Compound, Space group, Case, Functional, Remark, Result, measured
V7Cu, I4/mmm, -, PET-OMat-S (machine-learned potential), -, Hill shear modulus 32.51 GPa; Hill-averaged Young's modulus 91.59 GPa; elastic constant C11 221.8 GPa; elastic constant C12 150.2 GPa; elastic constant C13 135.1 GPa; elastic constant C33 220.5 GPa, -
Fe3Pt2, "I4/mmm, no. 139", on the lattice of Fe3Co2, WC, -, density of states N(E) averaged over approximately EF ± 0.2 eV 1.034 states/eV per atom; DOS spin polarization near EF 2.76 %; largest on-site spin moment 2.124 μ_B, -
Ge2PbC2, "Ima2, no. 46", -, PET-MAD-S 1.6 (machine-learned potential), -, ΔHf 0.8 eV atom⁻¹, -
AgAuAl2S4, "P222_1, no. 17", on the lattice of AgAuGa2S4, hybrid DFT (HSE06), -, calculated direct band gap 2.378 eV, -
Sc3Au2Cu, "P-3m1, no. 164", -, r2SCAN+rVV10, -, ΔHf -0.7 eV atom⁻¹, -
La8Pd2Se2S3O, "C2/m, no. 12", at 3 GPa, optB88-vdW, -, density of states N(E) averaged over approximately EF ± 0.4 eV 0.613 states/eV per atom, -
VPt2Al4, R-3m, +1% uniaxial strain along [1-100], SevenNet-l3i5 (machine-learned potential), not the ground state, atomic volume 16 A^3/atom, -
B-type Sc2O3, -, at 3 GPa, DFT (r2SCAN), -, atomic volume 11 A^3/atom, Sc2O3 (Ia-3) at ambient pressure: volume = 11.80 Å³/atom (diffraction)
Sn2ZnN, "P6_3/mmc, no. 194", -, DFT (PBEsol), doubtful, density of states N(E) averaged over approximately EF ± 0.2 eV 0.388 states/eV per atom, -
AuZnBi, "Cmcm, no. 63", -, r2SCAN+rVV10, doubtful: two programs disagree under rev-vdW-DF2, b-axis length 19.21 Å, -
chalcopyrite MgSiN2, I-42d, -, DFT (PBEsol), without LO-TO splitting, highest optical phonon frequency at Γ 866 cm-1, "MgSiN2 (wurtzite-derived orthorhombic, Pna21): highest zone-centre phonon = 1026 cm⁻¹ (powder, Raman)"
Ta5Os, "P4/mmm, no. 123", -, DFT (r2SCAN), -, elastic constant C33 310.6 GPa; elastic constant C44 100.6 GPa; Hill-averaged Poisson ratio 0.334; longitudinal acoustic velocity (polycrystalline average) 4.476 km/s; aggregate shear-wave velocity VS 2.237 km/s; Debye temperature derived from elastic moduli 288.9 K, -